DFT results

Ba$_2$ScNbO$_6$ (space group No. 123)
functional: DFT-r2SCAN
volume: 14.1 Å³ per atom

Mo2Se3Te (space group Imm2), +3% biaxial strain in the (010) plane
functional: r²SCAN+D3(BJ)
volume: 22.7 Å³ per atom

ilmenite MgSnO$_3$
functional: DFT-PBE
volume: 11.7 Å³ per atom

KBiO2 (space group R-3m), at 5 GPa
functional: r²SCAN+D3(BJ)
volume: 16.2 Å³ per atom
lab value: KBiO2 (C2/c) at ambient pressure: volume = 18.92 Å³/atom (diffraction)

Si$_3$GeSn$_2$ (space group No. 119), 3 GPa
functional: DFT-PBE
volume: 24.8 Å³ per atom

CaF2-type PtIn$_2$
functional: DFT-PBEsol
volume: 21.8 Å³ per atom
lab value: volume = 21.37 Å³/atom (diffraction)

HfSn3O8 (space group P-42m), at 6 GPa
functional: SCAN
volume: 10.8 Å³ per atom

ilmenite-type MnTiO$_3$
functional: rigid-ion Morse (force field)
volume: 11.2 Å³ per atom
lab value: volume = 10.89 Å³/atom (diffraction)

SnSi (space group No. 216), -3% (111) biaxial strain
functional: PET-MAD-S 1.6+D3(BJ) (machine-learned potential)
volume: 25.9 Å³ per atom

TaSi$_2$C$_3$ (space group No. 8)
functional: PET-OMat-S (machine-learned potential)
volume: 12.6 Å³ per atom

zinc-blende SiGe (space group F-43m), at 4 GPa
functional: revTPSS
volume: 20.6 Å³ per atom

CdZnS$_2$ (space group No. 156), +0.5% (0001) biaxial strain
functional: DFT-PBEsol
volume: 22.1 Å³ per atom